Computed values

With r2SCAN, we obtain for Na6CdF12 in R-3 a nearest neighbours (F–F) of 1.99 Å, a nearest neighbours (Cd–F) of 2.13 Å and a nearest neighbours (Na–F) of 2.24 Å. Calculations on YAuIn2 in I4/mmm with r2SCAN yield a volume of 23.0 Å³/atom. With HSE06, we obtain for Cs7Au5O2 in Immm a theoretical band gap of 1.81 eV. Calculations on TiCrGe in P-62m with r2SCAN (remark: metallic, and in good metals electrons carry most of the heat) yield a bulk over shear modulus of 1.37, a longitudinal sound speed of 6.12 km/s, a transverse sound speed of 3.72 km/s, a mean sound speed of 4.11 km/s, a Debye temperature of 495 K and a minimum lattice thermal conductivity of 1.2 W/(m K). Calculations on Li2SrPbCl6 in R3 with r2SCAN+rVV10 yield a mean electron mass of 0.83 m_e. With r2SCAN, we obtain for CeCoSi in P4/nmm a site moments (Ce) of 0.88 μB and a site moments (Co) of -0.87 μB. In the lab, it shows an ordered moment of 0.37 μB (for Ce, at 1.7 K, by neutron diffraction, on a powder). With r2SCAN, we obtain for CmCl3 in P63/m a shear modulus of 20.2 GPa, a Young's modulus of 51.9 GPa, a Poisson ratio of 0.28, a density of 5.83 g/cm³, a hydrostatic bulk modulus of 37.4 GPa and a universal anisotropy index of 1.1. Calculations on Tl2Ag2UTe4 in C2/m with r2SCAN+rVV10 shifted to the HSE06 gap yield a refractive index at long wavelengths of 3.20, an electronic permittivity of 10.2, a refractive index at 589 nm of 3.77, a birefringence at long wavelengths of 0.156, a birefringence at 589 nm of 0.175 and an onset of direct absorption at 1 per μm of 1.41 eV.